Computed values

GaAlSb2 [P2/m] by M06-2X (remark: doubtful) => computed band-gap energy 2.28 eV
wurtzite BeTe [P6_3mc] by DFT-PBEsol => computed band-gap energy 2.05 eV [experiment: BeTe (F-43m): band gap = 2.8 eV (indirect)]
Ti4NbMo3N4 [I4mm] by HSEsol => computed band-gap energy 0.00 eV
monoclinic HfSnGe2O8 [Cm] by HSE03 => computed band-gap energy 4.05 eV
TiNb2Ru [F-43m], at 9 GPa by MS2 => computed band-gap energy 0.00 eV
hexagonal Fe3GaZn2 intermetallic [P6/mmm] by DFT-r2SCAN (remark: not the ground state) => computed band-gap energy 0.00 eV
triclinic TaTiW8 intermetallic [P-1] by DFT-HSE06 => computed band-gap energy 0.00 eV
monoclinic AgZnAlS3 (silver zinc aluminum sulfide) [Cm] by sX-LDA => computed band-gap energy 2.12 eV
orthorhombic MgScCu intermetallic [Cmcm], at the lattice parameters of MgScPt by HISS => computed band-gap energy 0.00 eV
AlB2-type CaSi2 [P6/mmm] by AM05 => computed band-gap energy 0.00 eV [experiment: CaSi2 (6-layer polytype, R-3m): band gap = 0 eV (metallic, no gap)]
trigonal SrCuO6I [P312], -0.75% uniaxial deformation along [1-100] by AM05 => computed band-gap energy 0.24 eV
rhombohedral Al2B2P3Sb [R3m] by r²SCAN0 => computed band-gap energy 2.01 eV